Within RPBE, Si replacing N (site 5 of 6) in ScAl5N6 (Cm) (1 in 18) is found to have a calculated widest gap near the Fermi level of 1.888 eV and a calculated gap between filled and empty levels of 0.000 eV.
SiSe2 (P21/c) was studied in r²SCAN+D3(BJ), where its calculated widest gap near the Fermi level equals 2.682 eV and its calculated gap between filled and empty levels equals 2.682 eV. Experimentally, SiSe2 (phase not stated) has a band gap of 2.4 eV.
delafossite LaCuO2 (under -1.5% of biaxial strain in the (0001) plane (on the ordered crystal's own axes)) was studied in hybrid DFT (HSE06), where its calculated widest gap near the Fermi level equals 3.975 eV and its calculated gap between filled and empty levels equals 3.975 eV.
P replacing Se (next to 1 Cd and 3 Zn) in CdZn5S4Se2 (P3m1) (1 in 6) was studied in DFT-PBE (remark: doubtful), where its calculated widest gap near the Fermi level equals 1.166 eV.
Ba2BiSbO4Cl2 (Amm2) was studied in r²SCAN+D4, where its calculated widest gap near the Fermi level equals 3.430 eV and its calculated gap between filled and empty levels equals 3.430 eV.
Within hybrid DFT (HSE06), YScAlN3 (P3m1) is found to have a calculated widest gap near the Fermi level of 1.327 eV and a calculated gap between filled and empty levels of 1.327 eV.
Within TPSS, MgCd4ZnSe6 (Pm) is found to have a calculated widest gap near the Fermi level of 1.194 eV and a calculated gap between filled and empty levels of 1.194 eV.
Ge replacing Al (site 2 of 2) in ordered Ga0.5Al0.5N (P3m1) (1 in 8) was studied in DFT-PBE, where its calculated widest gap near the Fermi level equals 2.106 eV and its calculated gap between filled and empty levels equals 0.000 eV.
Within hybrid DFT (HSE06), La replacing Sr in Sr2NiTeO6 (I4/m) (1 in 10) (remark: not the ground state; doubtful: the moment doesn't fit the electron count, so bands are partly filled on this k-mesh) is found to have a calculated widest gap near the Fermi level of 3.380 eV, a calculated gap between filled and empty levels of 0.000 eV, a net spin moment of the cell of 9.25 μB and a largest spin moment on one atom of 1.677 μB. In the lab, Sr2NiTeO6 (C2/m) shows an optical gap of 3.71 eV (from a Tauc plot for direct transitions, at 298 K, by diffuse reflectance, on a powder).
N replacing O (next to 1 Pd) in Sr2PdO3 (Immm) (1 in 15) was studied in PBE0@PBE, where its calculated widest gap near the Fermi level equals 2.270 eV, its calculated gap between filled and empty levels equals 2.270 eV, its net spin moment of the cell equals 1.002 μB and its largest spin moment on one atom equals 0.217 μB.
Within DFT-PBEsol, HfSi5N8 (I-4) is found to have a calculated widest gap near the Fermi level of 3.354 eV and a calculated gap between filled and empty levels of 3.354 eV.
P replacing O (site 1 of 3) in Ta2O5 (Cmmm) (20% P) was studied in DFT-PBE, where its calculated widest gap near the Fermi level equals 0.298 eV and its calculated gap between filled and empty levels equals 0.000 eV. When undoped Ta2O5 (phase not stated) is measured, the band gap is 3.85 eV (crystalline).
Within WC, Zr replacing Sc in ScAl3O6 (R3) (1 in 4) is found to have a calculated widest gap near the Fermi level of 5.037 eV and a calculated gap between filled and empty levels of 0.000 eV.
Se replacing Cl (site 1 of 2) in ordered NaCl0.75Br0.25 (Immm) (under -0.75% of biaxial strain in the (100) plane, 8.33% Se) was studied in DFT-PBEsol (remark: doubtful), where its calculated widest gap near the Fermi level equals 3.430 eV and its calculated gap between filled and empty levels equals 0.000 eV.
A neutral Si antisite on the N site in willemite-II Si3N4 (28-atom cell) was studied in DFT-PBEsol, where its calculated widest gap near the Fermi level equals 1.819 eV and its calculated gap between filled and empty levels equals 0.270 eV. Experimentally, undoped Si3N4 (amorphous) has a band gap of 5.0 eV (stoichiometric).
Within PBE0, Fe replacing Mo (site 2 of 3) in ordered W0.25Mo0.75Se2 (Pmm2) (1 in 6) is found to have a calculated widest gap near the Fermi level of 1.078 eV, a calculated gap between filled and empty levels of 1.078 eV, a net spin moment of the cell of 2 μB and a largest spin moment on one atom of 3.057 μB.
Within DFT (LDA), a neutral vacancy on the Sb sublattice in Na3SbSe3 (P213) (28-atom cell) is found to have a calculated widest gap near the Fermi level of 0.924 eV and a calculated gap between filled and empty levels of 0.020 eV.
A neutral vacancy on the Mg sublattice in Mg2NCl (R-3m) (28-atom cell) was studied in PBE0@PBE, where its calculated widest gap near the Fermi level equals 2.994 eV, its calculated gap between filled and empty levels equals 1.304 eV, its net spin moment of the cell equals 2 μB and its largest spin moment on one atom equals 0.155 μB.
Within MS2, a neutral Si antisite on the Sn site in ordered Sn0.5Si0.5O2 (Cmmm) (24-atom cell) is found to have a calculated widest gap near the Fermi level of 2.458 eV and a calculated gap between filled and empty levels of 2.458 eV.
A neutral S antisite on the Te site (site 2 of 4) in Mg2Hg3STe4 (Cm) (30-atom cell) was studied in HSE03, where its calculated widest gap near the Fermi level equals 0.721 eV and its calculated gap between filled and empty levels equals 0.721 eV.
A neutral Al antisite on the As site in ordered AlAs0.5Sb0.5 (P-4m2) (32-atom cell) was studied in RPBE, where its calculated widest gap near the Fermi level equals 0.279 eV and its calculated gap between filled and empty levels equals 0.000 eV.
ordered Mg0.5Zn0.5Se (P3m1) was studied in PBE+D3(BJ), where its calculated widest gap near the Fermi level equals 1.470 eV and its calculated gap between filled and empty levels equals 1.470 eV.
Within DFT-PBEsol, a neutral Ti vacancy in ZrTiO4 (Pmc21) (24-atom cell) is found to have a calculated widest gap near the Fermi level of 2.323 eV and a calculated gap between filled and empty levels of 0.606 eV. Experimentally, undoped ZrTiO4 (alloy, Pbcn) has a band gap of 3.65 eV (diffuse reflectance at room temperature).
A neutral Li-on-Ag antisite in LiAgO (P-42m) (24-atom cell) was studied in DFT-PBEsol, where its calculated widest gap near the Fermi level equals 0.955 eV and its calculated gap between filled and empty levels equals 0.955 eV.
Within HSE06@PBE, a neutral vacancy on the Si sublattice (site 1 of 2) in ZrSi5N8 (I-4) (28-atom cell) (remark: doubtful) is found to have a calculated widest gap near the Fermi level of 1.431 eV.
A neutral S interstitial in ZrTiS4 (P-3m1) (24-atom cell) was studied in rVV10 (remark: doubtful), where its calculated widest gap near the Fermi level equals 0.364 eV.
Ta substituting for Nb in ferroelectric LiNbO3 (R3c) (1 in 8) was studied in GLLB-SC, where its calculated widest gap near the Fermi level equals 6.083 eV and its calculated gap between filled and empty levels equals 6.083 eV. In the lab, undoped LiNbO3 (R3c) shows a band gap of 4.0 eV (approximate).
Within DFT (LDA), Ga3Al2P3As2 (Cm) is found to have a calculated widest gap near the Fermi level of 1.160 eV and a calculated gap between filled and empty levels of 1.160 eV.
Within RPBE+D3, B replacing Be in SiS2-type BeBr2 (10% B) (remark: doubtful: the cells may differ in a second way, such as a distortion that only some of them made, so their differences needn't come from the stated change) is found to have a calculated widest gap near the Fermi level of 3.459 eV and a calculated gap between filled and empty levels of 0.565 eV.
Ba replacing Sr in Sr2ZrTiO6 (I4/m) (1 in 6) was studied in PBEsol0, where its calculated widest gap near the Fermi level equals 4.766 eV and its calculated gap between filled and empty levels equals 4.766 eV.
Within DFT (r2SCAN), In substituting for Zn in Cu2ZnSiSe4 (I-4) (1 in 4) is found to have a calculated widest gap near the Fermi level of 0.791 eV and a calculated gap between filled and empty levels of 0.000 eV. In the lab, undoped Cu2ZnSiSe4 (wurtz-stannite, Pmn21) shows a band gap of 2.2 eV (indirect, E parallel to c, extrapolated to 0 K).
Neutral interstitial N in ScInAlN3 (P3m1) (24-atom cell) was studied in DFT-PBEsol, where its calculated widest gap near the Fermi level equals 0.463 eV and its calculated gap between filled and empty levels equals 0.000 eV.